DFT results

In experiments on CuLaSb2 (P4/nmm), a = 4.367, c = 10.373 Å (295 K, powder XRD with Si standard).
Q: What does DFT-PBEsol give for CuLaSb2 (No. 129)?
A: The lattice constant a is 4.342 Å and the lattice constant c is 10.19 Å.

Task: estimate the DFT-PBE result for InAl3O6 (No. 146).
Answer: bulk modulus 200 GPa

Task: estimate the DFT-r2SCAN result for GaInAl2Te3Se (No. 71).
Answer: volume 25.2 Å³ per atom

Q: What does WC give for the (110) surface of Ni3Ga4 (C2/m) (10.9 Å film)?
A: The density of states within about 0.2 eV of the Fermi level is 0.510 states/eV per atom.

Q: What does DFT-PBEsol give for the SnCuInAg (100) surface (No. 31) (film 4.1 angstroms in thickness)?
A: The computed band gap is 0.00 eV.

As measured, PtSi (Pnma) has a volume of 14.79 Å³/atom (diffraction).
Task: estimate the DFT-PBEsol result for orthorhombic PtSi.
Answer: volume 14.9 Å³ per atom

Task: estimate the DFT-r2SCAN result for CaEu (P-6m2).
Answer: magnetic moment 4.12 μB per atom

Q: What does PET-OMat-S (machine-learned potential) give for the ZnHgCdTe3 (100) surface (No. 44) (film 6.7 angstroms in thickness)?
A: The surface energy is 0.18 J/m².